{"compound": "ordered Sr1.75Ca0.25As", "space_group": "R3m, #160", "method": "optB88-vdW", "volume [Å³/atom]": 42.5}
{"compound": "Zn2ZrO4", "space_group": "Imma, #74", "method": "GGA-PBEsol", "volume [Å³/atom]": 11.7}
{"compound": "Al2IClBr4", "space_group": "P1, #1", "method": "rVV10", "remark": "doubtful: it relaxed to a cell whose proportions differ from the given one's by over 8%", "volume [Å³/atom]": 28.5}
{"compound": "C40 CrSi2", "space_group": "P6222", "method": "HSE", "volume [Å³/atom]": 11.4, "measured": "volume 12.02 Å³/atom (diffraction)"}
{"compound": "In6P5Sb", "space_group": "P3m1, #156", "method": "MS-B86bl", "volume [Å³/atom]": 27.6}
{"compound": "CuAl7", "space_group": "C2/m, #12", "method": "EAM (force field)", "volume [Å³/atom]": 16.0}
{"compound": "InGa5Bi6", "space_group": "P3m1", "method": "GGA-PBEsol", "volume [Å³/atom]": 32.8}
{"compound": "Ti2InAl3", "space_group": "Cmmm", "method": "r²SCAN", "volume [Å³/atom]": 16.9}
{"compound": "Ni3Sn", "space_group": "I4/mmm, #139", "method": "r²SCAN", "volume [Å³/atom]": 12.6, "measured": "Ni3Sn (Fm-3m): volume 13.37 Å³/atom (diffraction)"}
{"compound": "HfAuIn", "space_group": "F-43m, #216", "system": "(001) plane strained biaxially by +2%", "method": "PET-OMat-S (machine-learned potential)", "volume [Å³/atom]": 22.9}
{"compound": "B3 AlP", "system": "+3.6% [111] uniaxial strain", "method": "r²SCAN+D3(BJ)-ATM", "volume [Å³/atom]": 20.8}
{"compound": "Zn2PSe4", "space_group": "I-42m", "method": "SevenNet-l3i5 (machine-learned potential)", "volume [Å³/atom]": 24.6}
{"compound": "MgPbSSe", "space_group": "P4/mmm", "method": "revTPSS", "volume [Å³/atom]": 24.3}
{"compound": "AgSbF6", "space_group": "R-3, #148", "method": "HISS", "volume [Å³/atom]": 19.8, "measured": "AgSbF6 (Ia-3): volume 14.70 Å³/atom (diffraction)"}
{"compound": "Ba4Hf3ZrO12", "space_group": "P4/mmm", "method": "MACE-MPA-0 (machine-learned potential)", "volume [Å³/atom]": 15.0}
{"compound": "RbCsAgAu3P2", "space_group": "Cm", "method": "r²SCAN", "volume [Å³/atom]": 32.8}